Computed values

The neutral point defect V_W in a sheet of WSSe (36 atoms per supercell) was studied in DFT-HSE06, where its theoretical widest gap in the density of states around E_F equals 0.743 eV and its theoretical E_gap (HOMO-LUMO) equals 0.621 eV.
The point defect Zn_Ga in GaAl2N3 (space group P6_3mc, hexagonal) (substituted fraction x = 1/8) was studied in DFT (LDA), where its theoretical widest gap in the density of states around E_F equals 2.885 eV and its theoretical E_gap (HOMO-LUMO) equals 0.000 eV. Experiment gives GaAl2N3 (alloy, P63mc) a band gap of 4.87 eV (film, optical transmittance and reflectance).
Within HSE03, a free-standing 2D crystal of Sc2SeTe2 is found to have a theoretical widest gap in the density of states around E_F of 1.217 eV and a theoretical E_gap (HOMO-LUMO) of 1.217 eV.
GeSi4 (space group C2) was studied in DFT-PBE, where its theoretical widest gap in the density of states around E_F equals 0.567 eV and its theoretical E_gap (HOMO-LUMO) equals 0.567 eV. In experiments on Si0.8Ge0.2 (alloy, amorphous), the optical gap is 1.62 eV (film, hydrogenated (a-Si1-xGex:H), glow discharge).
The point defect Sr_K (site 2 of 3) in ordered KCl0.8Br0.2 (space group R-3m, rhombohedral) (dopant: Sr, 20%) was studied in DFT-PBE (remark: doubtful: the moment doesn't fit the electron count, so bands are partly filled on this k-mesh), where its theoretical widest gap in the density of states around E_F equals 3.078 eV and its theoretical E_gap (HOMO-LUMO) equals 0.000 eV.
Within MS2, ordered In0.5Ga0.5S0.25Te0.75 (space group P3m1, trigonal) is found to have a theoretical widest gap in the density of states around E_F of 0.593 eV and a theoretical E_gap (HOMO-LUMO) of 0.593 eV.
The point defect Fe_In in ordered Al0.75In0.25N (space group P-43m, cubic) (substituted fraction x = 1/4) was studied in DFT-HSE06, where its theoretical widest gap in the density of states around E_F equals 3.495 eV, its theoretical E_gap (HOMO-LUMO) equals 3.495 eV, its net spin magnetisation per cell equals 5 Bohr magnetons and its maximum site-projected spin moment equals 3.995 Bohr magnetons.
Within PBEsol+U, the neutral point defect V_Ti in Sr2TiO4 (space group Fmmm, orthorhombic) (biaxially strained by -2% in the (110) plane (ordered-cell indices), supercell of 35 atoms) is found to have a theoretical widest gap in the density of states around E_F of 2.825 eV and a theoretical E_gap (HOMO-LUMO) of 0.000 eV. When undoped Sr2TiO4 (I4/mmm) is measured, the band gap is 3.5 eV (powder, UV-Vis against BaSO4).
The point defect Al_Si (site 3 of 5) in GeSi5 (space group P2/m, monoclinic) (substituted fraction x = 1/20) was studied in DFT-PBE, where its theoretical widest gap in the density of states around E_F equals 0.422 eV and its theoretical E_gap (HOMO-LUMO) equals 0.000 eV.
HfSnS4 (space group P-3m1, trigonal) was studied in PBE+D3(BJ), where its theoretical widest gap in the density of states around E_F equals 0.912 eV and its theoretical E_gap (HOMO-LUMO) equals 0.912 eV.
Within HSE06@PBE, the neutral point defect V_Se (site 7 of 7) in ordered Sn0.5Ge0.5Se0.875Te0.125 (space group Pm, monoclinic) (32 atoms per supercell) is found to have a theoretical widest gap in the density of states around E_F of 1.095 eV and a theoretical E_gap (HOMO-LUMO) of 1.095 eV.
Within DFT-PBEsol, HfSiC2 (space group R3m) is found to have a theoretical widest gap in the density of states around E_F of 1.183 eV and a theoretical E_gap (HOMO-LUMO) of 1.183 eV.
Within DFT-HSE06, ordered W0.25Mo0.75Te2 (space group Pmm2, orthorhombic) is found to have a theoretical widest gap in the density of states around E_F of 1.179 eV and a theoretical E_gap (HOMO-LUMO) of 1.179 eV.
Within DFT-PBE, Ca3AsSb (space group Pmm2, orthorhombic) (ε_biaxial = -1%, strain plane (001) in the ordered-cell basis) is found to have a theoretical widest gap in the density of states around E_F of 0.709 eV and a theoretical E_gap (HOMO-LUMO) of 0.709 eV.
Within DFT-PBE, the neutral point defect V_Si in ordered MgGe0.5Si0.5N2 (space group I-4, tetragonal) (40 atoms per supercell) is found to have a theoretical widest gap in the density of states around E_F of 2.133 eV and a theoretical E_gap (HOMO-LUMO) of 0.379 eV.
Within DFT-PBE, the point defect Bi_Mn (next to 1 Mg, 1 Mn and 6 Te) in MgMn2Te3 (space group P-3m1, trigonal) (substituted fraction x = 1/12) (remark: doubtful: the moment doesn't fit the electron count, so bands are partly filled on this k-mesh) is found to have a theoretical widest gap in the density of states around E_F of 0.258 eV and a theoretical E_gap (HOMO-LUMO) of 0.000 eV.
Within PBE0, Ge3N4 (space group I-43d, cubic) is found to have a theoretical widest gap in the density of states around E_F of 4.035 eV and a theoretical E_gap (HOMO-LUMO) of 4.035 eV.
Within DFT-PBE, the point defect Mo_Nb (site 1 of 2) in ordered Na0.5Li0.5NbO3 (space group R3, rhombohedral) (substituted fraction x = 1/8) (remark: doubtful: the moment doesn't fit the electron count, so bands are partly filled on this k-mesh) is found to have a theoretical widest gap in the density of states around E_F of 1.806 eV and a theoretical E_gap (HOMO-LUMO) of 0.000 eV.
A neutral H interstitial in Li6ZnO4 (space group P42/nmc) (44-atom cell) was studied in HSE06@PBE, where its theoretical widest gap in the density of states around E_F equals 3.767 eV, its theoretical E_gap (HOMO-LUMO) equals 1.030 eV, its net spin magnetisation per cell equals 1 Bohr magnetons and its maximum site-projected spin moment equals 0.159 Bohr magnetons.
Within DFT-PBEsol, Hg substituting for Al (site 1 of 2) in InGaAlN3 (space group P3m1) (1 in 6) is found to have a theoretical widest gap in the density of states around E_F of 0.921 eV and a theoretical E_gap (HOMO-LUMO) of 0.000 eV.
cotunnite-type SnCl2 (space group Pnma) was studied in HSE06@PBE, where its theoretical widest gap in the density of states around E_F equals 3.942 eV and its theoretical E_gap (HOMO-LUMO) equals 3.942 eV. Experiment gives it a band gap of 3.9 eV.
Within DFT-PBEsol, the neutral point defect V_Mg in SrMg2Bi2 (space group P-3m1, trigonal) (30 atoms per supercell) (remark: doubtful) is found to have a theoretical widest gap in the density of states around E_F of 0.440 eV.
Within DFT-HSE06, the point defect Ag_Hg (site 1 of 2) in ordered Hg0.5Zn0.5S (space group P3m1, trigonal) (substituted fraction x = 1/8) is found to have a theoretical widest gap in the density of states around E_F of 1.147 eV and a theoretical E_gap (HOMO-LUMO) of 0.000 eV.
Within PBEsol+D3(BJ), double perovskite Cs2NaLaCl6 is found to have a theoretical widest gap in the density of states around E_F of 4.979 eV and a theoretical E_gap (HOMO-LUMO) of 4.979 eV.
ferroelectric LiTaO3 (space group R3c) was studied in HSE06+D3(BJ), where its theoretical widest gap in the density of states around E_F equals 5.391 eV and its theoretical E_gap (HOMO-LUMO) equals 5.391 eV. In experiments on it, the band gap is 4.7 eV.
rutile TiO2 (with -1.2% equibiaxial strain applied parallel to (001)) was studied in DFT-HSE06, where its theoretical widest gap in the density of states around E_F equals 3.333 eV and its theoretical E_gap (HOMO-LUMO) equals 3.333 eV. Experiment gives unstrained TiO2 (rutile, P42/mnm) a band gap of 3.0 eV (direct).
The point defect Cl_S in Al2S3 (space group R-3c, rhombohedral) (substituted fraction x = 1/18) was studied in DFT-r2SCAN, where its theoretical widest gap in the density of states around E_F equals 2.756 eV and its theoretical E_gap (HOMO-LUMO) equals 0.000 eV. Experiment gives undoped Al2S3 (P61) a band gap of 4.1 eV.
glaserite-type K1.5Na0.5CrO4 was studied in DFT-r2SCAN, where its theoretical widest gap in the density of states around E_F equals 3.124 eV and its theoretical E_gap (HOMO-LUMO) equals 3.124 eV.
Within DFT-HSE06, ordered HfS1.5Se0.5 (space group P3m1, trigonal) is found to have a theoretical widest gap in the density of states around E_F of 1.246 eV and a theoretical E_gap (HOMO-LUMO) of 1.246 eV.
Within DFT-r2SCAN, Ga substituting for Si (next to 4 Si) in SiGe (space group P-6m2) (1 in 16) is found to have a theoretical widest gap in the density of states around E_F of 0.315 eV and a theoretical E_gap (HOMO-LUMO) of 0.000 eV. When Si0.5Ge0.5 (alloy, amorphous) is measured, the optical gap is 1.45 eV (film, hydrogenated a-Si,Ge:H, about 50 at.% Ge, glow discharge, Tauc plot).
The point defect Nb_Ti (site 1 of 2) in TiSiC2 (space group P3m1, trigonal) (substituted fraction x = 1/8) was studied in DFT-PBE, where its theoretical widest gap in the density of states around E_F equals 0.879 eV and its theoretical E_gap (HOMO-LUMO) equals 0.000 eV.
A free-standing 2D crystal of GaS (with +1.2% equibiaxial strain applied in the sheet plane) was studied in HSE03, where its theoretical widest gap in the density of states around E_F equals 2.797 eV and its theoretical E_gap (HOMO-LUMO) equals 2.797 eV.